Ba$_{2}$SrZr$_{3}$O$_{9}$ in Pmm2
functional: rigid-ion Morse (force field)
remark: doubtful
average volume per atom: 15 Å³/atom

Mn$_{3}$Co$_{2}$O$_{5}$ in R$\bar{3}$m
functional: GGA-PBE
average volume per atom: 10 Å³/atom

W$_{2}$SSe$_{3}$ in P$\bar{3}$m1, at 1 GPa
functional: GFN1-xTB (tight binding)
average volume per atom: 18 Å³/atom

SnAs$_{2}$Se$_{4}$ in I$\bar{4}$m2
functional: GGA-PBEsol
average volume per atom: 24 Å³/atom

Li$_{4}$BaMgSi$_{2}$ in Pmm2, -1.2% biaxial strain in the (100) plane
functional: GGA-PBEsol
average volume per atom: 20 Å³/atom

Sr$_{4}$ScNbO$_{8}$ in C2/m
functional: GGA-PBE
average volume per atom: 15 Å³/atom

Pb2SnTiO6 in Amm2
functional: MACE-MPA-0 (machine-learned potential)
average volume per atom: 14 Å³/atom

Nb$_{3}$Zn in Pmm2
functional: GGA-PBEsol
average volume per atom: 17 Å³/atom

wurtzite SiGe in P63mc, -3.6% uniaxial strain along [0001]
functional: GFN1-xTB (tight binding)
average volume per atom: 23 Å³/atom

α-zirconium nitride bromide, -0.8% biaxial strain in the (001) plane
functional: r²SCAN+D3(BJ)
average volume per atom: 21 Å³/atom
lab value: unstrained ZrNBr (Pmmn): volume 21.37 Å³/atom (diffraction)

Ga$_{2}$AsSb in P$\bar{4}$m2, at 1 GPa
functional: GGA-PBEsol
average volume per atom: 25 Å³/atom

NbWO$_{4}$ in Pmn2$_{1}$
functional: r²SCAN
average volume per atom: 11 Å³/atom